Calculated properties

When trigonal ordered Hg₀.₂₅Zn₀.₇₅S (P3m1) is calculated with GGA-PBE, the V/N is 22 A^3/atom.

We ran GGA-PBEsol on monoclinic Sn₂GeGa (Cm) and found that its theoretical density is 7.059 g/cm3, its mean nearest-neighbour distance is 2.728 Å, its cell parameter a is 6.174 Å, its lattice constant b is 5.497 Å, its c-axis length is 5.965 Å and its conventional unit cell angle β is 118.0 degrees.

When a 2D slab of PbO (-2% biaxial strain in its plane) is calculated with LDA, the computed energy gap is 3.0 eV.

When zinc-blende SnC is calculated with GGA-PBEsol, the V/N is 16 A^3/atom.

When hexagonal ordered In₀.₅Ga₀.₅S (P6₃mc) (on the lattice of InGaSe2) is calculated with PBE+D3(BJ), the lowest zone-center optical phonon frequency (negative if imaginary) is 14.73 cm⁻¹.

We ran LAK on monoclinic ordered ZrS₀.₅Se₁.₅ (C2) and found that its harmonic average of the effective mass of holes over crystal directions is 2.458 m_e.

When CuPt-type In₀.₅Al₀.₅P is calculated with GGA-PBEsol, the computed direct band gap is 1.346 eV. Measurements on In0.5Al0.5P (alloy, F-43m) find a smallest direct gap of 2.69 eV (film, 5 K).

We ran MACE-MPA-0+D3(BJ) (machine-learned potential) on hexagonal ordered Na₀.₅Li₀.₅S (P6̄m2) and found that its compression modulus is 33 GPa.

We ran GGA-PBEsol on trigonal CaZn₂P₂ (P3̄m1) and found that its V/N is 19 A^3/atom. When it is measured, the volume is 19.31 Å³/atom (diffraction).

When h-BN (P63/mmc) (+3% biaxial strain in the (0001) plane, other dimensions held) is calculated with rev-vdW-DF2, the mean nearest-neighbour distance is 1.494 Å, the d_min(B–first shell) is 1.494 Å and the longest B–X distance (X = first-shell neighbor) is 1.494 Å.

We ran GGA-PBEsol on AuNi3Sn4 (P2/m) and found that its electronic DOS in a window of about ±0.2 eV centered on the Fermi energy is 0.501 states/eV per atom.

When rhombohedral NaAlNBr (R3m) (on the lattice of CuAlNBr) is calculated with PBE+D3(BJ), the mean nearest-neighbour distance is 1.986 Å and the mean Na-site bond distance (CN = 3) is 2.088 Å.

We ran PET-OMat-S (machine-learned potential) on rhombohedral K₄ZnP₂ (R3̄m) and found that its V/N is 35 A^3/atom. As measured, K4ZnP2 (R-3m) has a volume of 34.53 Å³/atom (diffraction).

We ran LAK on a 2D slab of HfSe₂ and found that its electron affinity is 4.8 eV.

When orthorhombic Ba₃HfTi₂O₉ (Amm2) (+1% uniaxial strain along [001]) is calculated with GGA-PBE, the electron effective mass m* is 0.89 m_e.

When monoclinic W₂MoSi₆ (C2/m) (-0.75% biaxial strain in the (001) plane) is calculated with GGA-PBEsol, the strain energy is 2.617 meV/atom and the mean biaxial stress (tension positive) is -4.135 GPa.

We ran LAK on monoclinic GaAlO₃ (Cm) and found that its harmonic average of the effective mass of holes over crystal directions is 3.617 m_e.

We ran GGA-PBE on orthorhombic Ba₃ZrTi₂O₉ (Pmm2) (at 6 GPa) and found that its electron effective mass m* is 0.71 m_e.

When Mn₂AlB₂ MAB phase is calculated with WC, the electronic DOS in a window of about ±0.2 eV centered on the Fermi energy is 0.539 states/eV per atom, the spin polarization near EF is 25.42 % and the highest spin magnetic moment among all atomic sites is 0.376 μB. As measured, Mn2AlB2 (Cmmm) has an ordered moment of 0.71 μB (for Mn, at 1.6 K, by neutron diffraction).

When rhombohedral ordered Sn₁.₅Ge₁.₅As₄ (R3) is calculated with SevenNet-l3i5 (machine-learned potential), the E_form is 0.1 eV per atom.

We ran GGA-PBEsol on LiZn5O3F5 (R3m) and found that its electron effective mass m* is 0.33 m_e.

When trigonal Hf₂ZrVSe₈ (P3̄m1) is calculated with PBE+rVV10L, the electronic DOS in a window of about ±0.4 eV centered on the Fermi energy is 0.332 states/eV per atom, the spin polarization near EF is 58.19 % and the highest spin magnetic moment among all atomic sites is 1.381 μB.

We ran PET-OMat-S (machine-learned potential) on SnSi2Ge3 (P3m1) (-0.8% biaxial strain in the (11-20) plane) and found that its strain energy is 1.321 meV/atom and its mean biaxial stress (tension positive) is -1.075 GPa.

When cubic K₂LiSbCl₆ (Fm3̄m) is calculated with RPBE, the V/N is 31 A^3/atom.